{"compound": "ZrO2", "space_group": "P4_2/nmc, tetragonal", "system": "(100) surface plane, 3.6 Å thin film", "method": "PBEsol", "electron affinity [eV]": 2.64, "observed": "ZrO2 (phase not stated): electron affinity 2.07 eV"}
{"compound": "CuIn5O8", "space_group": "F-43m, cubic", "system": "point defect V_In (q = 0) (4-fold site), 28-atom supercell, elemental reference states", "method": "MACE-MPA-0 (machine-learned potential)", "defect formation energy [eV]": 3.94}
{"compound": "BiSbSeTe2", "space_group": "C2/m, monoclinic", "system": "2D form, 1L", "method": "PBE0@PBE", "calculated smallest direct gap [eV]": 2.049}
{"compound": "rocksalt NaF", "space_group": "Fm-3m, cubic", "method": "PBEsol", "mean electronic relative permittivity": 1.883, "long-wavelength refractive index (mean over directions)": 1.372, "birefringence (extraordinary less ordinary index)": 0.000, "observed": "electronic permittivity 1.75, refractive index 1.3319 (at 405 nm)"}
{"compound": "Ga3BP4", "space_group": "P-43m, cubic", "method": "PBEsol", "bulk modulus [GPa]": 99}
{"compound": "BaCaHf2O6", "space_group": "I-42m, tetragonal", "method": "MACE-MPA-0 (machine-learned potential)", "volume [Å³/atom]": 14.0}
{"compound": "BaSrZr2O6", "space_group": "Fm-3m, cubic", "method": "RPBE", "volume [Å³/atom]": 15.2}
{"compound": "TiMoN2", "space_group": "P-6m2", "system": "Nb substituting for Ti, 25% Nb", "method": "rSCAN", "density of states within about 0.4 eV of the Fermi level [states/eV per atom]": 0.236}
{"compound": "α-Ta2C", "system": "point defect Ta_i (q = 0), calculated in a cell of 27 atoms", "method": "PBEsol", "density of states within about 0.4 eV of the Fermi level [states/eV per atom]": 0.330}
{"compound": "TaWTe4", "space_group": "P-6m2, hexagonal", "system": "point defect V_W (q = 0), 24-atom supercell, elemental reference states", "method": "rev-vdW-DF2", "defect formation energy [eV]": 2.24}
{"compound": "Ge4S2SeTe", "space_group": "Cm", "system": "sheet, 2 layers", "method": "rev-vdW-DF2", "remark": "doubtful", "electron affinity [eV]": 4.00}
{"compound": "β-Si3N4", "system": "point defect V_Si (q = 0), calculated in a cell of 28 atoms", "method": "PBEsol", "remark": "doubtful: the moment doesn't fit the electron count, so bands are partly filled on this k-mesh", "net spin moment of the cell [μB]": 3.728, "largest spin moment on one atom [μB]": 0.617}
{"compound": "ordered Si0.5Ge0.5", "space_group": "Imm2, orthorhombic", "system": "(001) biaxial strain ε = -1% (a {10-10} plane of the underlying hexagonal structure)", "method": "PBE", "lattice constant a [Å]": 3.913, "lattice constant b [Å]": 12.92, "lattice constant c [Å]": 6.880}
{"compound": "BiSbTe3", "space_group": "R3m, rhombohedral", "system": "2D form, 1L", "method": "PBE0@PBE", "remark": "doubtful", "ionization energy [eV]": 5.55}
{"compound": "Mg2Cd2ZnS3Se2", "space_group": "P1, triclinic", "method": "PBEsol", "hole mass (harmonic mean over directions) [m_e]": 0.697, "energy of mixing from Cd4ZnS3Se2 and Mg4ZnS3Se2 in the Imm2 structure [meV/atom]": -0.371}
{"compound": "TaW6", "space_group": "C2/m", "method": "PBEsol", "density of states within about 0.2 eV of the Fermi level [states/eV per atom]": 0.379}
{"compound": "In2GaAlN4", "space_group": "Cm", "method": "PBEsol", "mean distance from In to its 4 nearest neighbours [Å]": 2.118}
{"compound": "delta-WN", "space_group": "P-6m2, hexagonal", "system": "(11-20) surface plane, 4.3 Å thin film", "method": "PBEsol", "work function [eV]": 4.48, "observed": "WN (phase not stated): work function 5 eV"}
{"compound": "GaAl3O6", "space_group": "Cm", "system": "neutral Al vacancy (site 3 of 3), 30-atom cell, from the pure elements", "method": "MACE-MPA-0 (machine-learned potential)", "defect formation energy [eV]": 12.71}
{"compound": "Ge2CO2", "space_group": "I-4m2, tetragonal", "system": "point defect V_C (q = 0), 25-atom supercell, elemental reference states", "method": "PBE+D3(BJ)", "remark": "doubtful", "defect formation energy [eV]": 0.99}
{"compound": "Al5GaN6", "space_group": "P31m, trigonal", "system": "point defect Zn_Al (site 2 of 2), dopant: Zn, 20%", "method": "HSE06", "calculated widest gap near the Fermi level [eV]": 4.453, "calculated gap between filled and empty levels [eV]": 0.000}
{"compound": "Cs2TeI6", "space_group": "Fm-3m", "system": "Hf substituting for Te, 1 in 4", "method": "r²SCAN", "calculated widest gap near the Fermi level [eV]": 1.556, "calculated gap between filled and empty levels [eV]": 1.556, "observed": "undoped Cs2TeI6 (Fm-3m): optical gap 1.59 eV (approximate, UV-visible diffuse reflectance)"}
{"compound": "Co3RuSi4", "space_group": "R3", "system": "Ge substituting for Si (next to 6 Co, 1 Ru and 6 Si), 1 in 16", "method": "MACE-MPA-0 (machine-learned potential)", "substitution energy [eV]": 0.79}
{"compound": "GeC3Si4O16", "space_group": "C2, monoclinic", "method": "r²SCAN", "mean electron mass [m_e]": 0.69}
{"compound": "HfTaC2", "space_group": "R-3m, rhombohedral", "system": "point defect W_Ta, dopant: W, 25%", "method": "LDA", "density of states within about 0.4 eV of the Fermi level [states/eV per atom]": 0.291}
{"compound": "rocksalt SnTe", "system": "point defect Se_Te, 1 in every 16 substituted", "method": "LDA", "remark": "doubtful: it includes the strain energy of another functional's geometry", "substitution energy [eV]": -0.15}
{"compound": "ordered Ba0.8Sr0.2", "space_group": "I4/m, tetragonal", "system": "(100) surface plane, 10.8 Å thin film", "method": "r²SCAN", "remark": "doubtful: it includes the strain energy of another functional's geometry", "surface energy [J/m2]": 0.35}
{"compound": "PbBr2", "space_group": "P3m1, trigonal", "method": "optB88-vdW", "calculated widest gap near the Fermi level [eV]": 2.437, "calculated gap between filled and empty levels [eV]": 2.437, "observed": "PbBr2 (Pnma): optical gap 3.97 eV (8 K, polarized reflectance)"}
{"compound": "ZrSSe", "space_group": "P3m1, trigonal", "system": "2D form, 2 layers thick", "method": "SCAN", "remark": "doubtful", "electron affinity [eV]": 5.19}
{"compound": "diamond cubic Si", "space_group": "Fd-3m, cubic", "system": "(110) surface plane, hydrogen-terminated film, 17.4 Å thick", "method": "LDA", "electron affinity [eV]": 3.81}
{"compound": "Al6Ga2PAs7", "space_group": "Cm, monoclinic", "method": "PBE", "energy of formation [eV/atom]": -0.46}
{"compound": "SnGeSi2O8", "space_group": "C2, monoclinic", "method": "PBEsol", "bulk modulus [GPa]": 14}